Computed values

trigonal BaZnSe2 [P3m1], at 0.5 gigapascals
functional: DFT (PBE)
unit-cell parameter a: 4.450 Å
cell length c: 7.930 Å
crystal density: 4.404 g cm⁻³
average nearest-neighbor distance: 2.642 Å
minimum distance from Ba to its nearest neighbors: 3.011 Å
longest Ba–X distance (X = first-shell neighbor): 3.216 Å

ScIn2GaN4 [P3m1], +2.4% biaxial strain in the (0001) plane
functional: DFT (PBE)
unit-cell parameter a: 3.560 Å
cell length c: 10.99 Å
crystal density: 5.512 g cm⁻³
average nearest-neighbor distance: 2.091 Å
minimum distance from N to its nearest neighbors: 1.959 Å
longest N–X distance (X = first-shell neighbor): 2.215 Å

B2 LiHg
functional: DFT (PBEsol)
unit-cell parameter a: 3.273 Å
crystal density: 9.825 g cm⁻³
average nearest-neighbor distance: 2.835 Å
minimum distance from Li to its nearest neighbors: 2.835 Å
longest Li–X distance (X = first-shell neighbor): 2.835 Å
experimental value: a = 3.294 Å (CsCl type (B2), at 50.9 at.% Li)

Ge2Ga2Te5 [P-3m1]
functional: rVV10
unit-cell parameter a: 4.198 Å
cell length c: 16.84 Å
crystal density: 5.961 g cm⁻³
average nearest-neighbor distance: 2.884 Å

orthorhombic gallium niobate (GaNbO4) [Cmmm], biaxially strained by +0.5% in the (001) plane
functional: DFT (PBE)
unit-cell parameter a: 6.580 Å
length of lattice vector b: 6.834 Å
cell length c: 3.031 Å
crystal density: 5.523 g cm⁻³
average nearest-neighbor distance: 1.995 Å
minimum distance from O to its nearest neighbors: 1.992 Å

orthorhombic Au4In7Bi [Amm2], biaxially strained by +2.4% in the (100) plane
functional: DFT (PBE)
unit-cell parameter a: 4.624 Å
length of lattice vector b: 9.811 Å
cell length c: 13.74 Å
crystal density: 9.596 g cm⁻³
average nearest-neighbor distance: 2.896 Å
minimum distance from In to its nearest neighbors: 2.864 Å

Ga5N2P2As [R3m], +1% uniaxial strain along [0001]
functional: DFT (PBE)
unit-cell parameter a: 3.662 Å
cell length c: 45.88 Å
crystal density: 4.802 g cm⁻³
average nearest-neighbor distance: 2.156 Å
minimum distance from Ga to its nearest neighbors: 1.957 Å
longest Ga–X distance (X = first-shell neighbor): 2.486 Å

orthorhombic Ti3MoAl8 [Amm2], uniaxial strain ∥ [100]: -1.5%
functional: r2SCAN meta-GGA
unit-cell parameter a: 7.769 Å
length of lattice vector b: 3.907 Å
cell length c: 12.15 Å
crystal density: 4.101 g cm⁻³
average nearest-neighbor distance: 2.689 Å
minimum distance from Ti to its nearest neighbors: 2.689 Å

Zr3NiSi4 [Pm], at 7.5 GPa
functional: DFT (PBEsol)
unit-cell parameter a: 5.087 Å
length of lattice vector b: 3.780 Å
cell length c: 6.523 Å
crystal density: 5.996 g cm⁻³
average nearest-neighbor distance: 2.469 Å
mean radius of the first coordination shell around the zirconium site: 2.878 Å

monoclinic Ir2Co3Ni [C2/m], uniaxial strain ∥ [001]: +2.4%
functional: DFT (PBEsol)
unit-cell parameter a: 10.85 Å
length of lattice vector b: 2.592 Å
cell length c: 5.225 Å
crystal density: 14.38 g cm⁻³
average nearest-neighbor distance: 2.514 Å
minimum distance from Ir to its nearest neighbors: 2.524 Å

hexagonal ordered Mo0.5W0.5S2 [P-6m2], biaxially strained by +2% in the (0001) plane
functional: PBE+D3(BJ)
unit-cell parameter a: 3.214 Å
cell length c: 12.02 Å
crystal density: 6.300 g cm⁻³
average nearest-neighbor distance: 2.417 Å
minimum distance from W to its nearest neighbors: 2.420 Å
longest W–X distance (X = first-shell neighbor): 2.420 Å

tetragonal GdRu4Sn6 [I-42m]
functional: PBE+U
unit-cell parameter a: 6.921 Å
cell length c: 9.895 Å
experimental value: a = 6.852 Å (X-ray diffraction)

monoclinic Cu3CrF7 [C2/c]
functional: PBE+U
unit-cell parameter a: 11.47 Å
length of lattice vector b: 7.804 Å
cell length c: 7.789 Å
angle between the a and c axes of the conventional cell: 117.8 deg

tetragonal SnSi2CGe2 [I-4m2], biaxially strained by +0.8% in the (001) plane
functional: DFT (PBEsol)
unit-cell parameter a: 3.710 Å
cell length c: 16.58 Å
crystal density: 4.833 g cm⁻³
average nearest-neighbor distance: 2.249 Å
minimum distance from C to its nearest neighbors: 2.073 Å
longest C–X distance (X = first-shell neighbor): 2.073 Å

monoclinic AgFe3F10 [Cc]
functional: PBE+U
unit-cell parameter a: 7.145 Å
length of lattice vector b: 12.38 Å
cell length c: 9.963 Å
angle between the a and c axes of the conventional cell: 90.10 deg

Pt4GeSi3 [Pm], +2.4% uniaxial strain along [100]
functional: DFT (PBEsol)
unit-cell parameter a: 5.765 Å
length of lattice vector b: 3.579 Å
cell length c: 5.947 Å
crystal density: 12.69 g cm⁻³
average nearest-neighbor distance: 2.440 Å
minimum distance from Ge to its nearest neighbors: 2.510 Å